DFT results

Task: estimate the HSE06+D3 result for C4H6N4O3Se2 in P-1 (3 GPa).
Answer: volume per atom 10.0 A^3/atom

Q: What does r²SCAN give for Sr7In3O2 in Cmmm (uniaxial [100] strain of -2%)?
A: The volume per atom is 28.4 A^3/atom.

Task: estimate the r²SCAN result for RuS2 in P42/mnm.
Answer: volume per atom 17.3 A^3/atom
Experimentally, RuS2 (Pa-3) has a volume of 14.72 Å³/atom (diffraction).

Q: What does PBEsol give for C49 hafnium digermanide (uniaxial [001] strain of +1%)?
A: The volume per atom is 17.4 A^3/atom.
In the lab, unstrained HfGe2 (Cmcm) shows a volume of 18.03 Å³/atom (diffraction).

Q: What does PET-OMAD-S (machine-learned potential) give for Sn2SSe in P4/mmm?
A: The volume per atom is 25.0 A^3/atom.

Q: What does PBEsol give for AlB2-type WB2 in P6/mmm?
A: The volume per atom is 8.7 A^3/atom.
Measurements on it find a volume of 8.03 Å³/atom (diffraction).

Q: What does PBEsol give for CoNiAlSi2 in Cm?
A: The volume per atom is 12.3 A^3/atom.

Task: estimate the r²SCAN result for fergusonite YNbO4 in C2/c (-0.75% biaxial strain in the (010) plane).
Answer: volume per atom 12.2 A^3/atom
As measured, unstrained YNbO4 (C2/c) has a volume of 12.22 Å³/atom (diffraction).

Task: estimate the PBEsol result for Sr2Mo2CP2 in C2/m.
Answer: volume per atom 19.4 A^3/atom

Q: What does PBEsol give for VTiSi4 in F222 (-1.5% biaxial strain in the (001) plane)?
A: The volume per atom is 12.8 A^3/atom.

Q: What does HSE06 give for PtCu3Al4 in Im-3m?
A: The volume per atom is 13.5 A^3/atom.

Task: estimate the MACE-MPA-0 (machine-learned potential) result for Sn3CGe2 in P-4m2.
Answer: volume per atom 24.3 A^3/atom

Task: estimate the PET-MAD-S 1.6+D3(BJ) (machine-learned potential) result for ZrSnPtS6 in P3m1.
Answer: volume per atom 21.2 A^3/atom

Q: What does r²SCAN give for Sc2CuC2 in C2/m?
A: The volume per atom is 13.8 A^3/atom.

Task: estimate the PBEsol result for Ti2Cr2C3 in R3m.
Answer: volume per atom 10.0 A^3/atom

Task: estimate the r²SCAN result for Hg3Zn3S2Se4 in Cm.
Answer: volume per atom 24.9 A^3/atom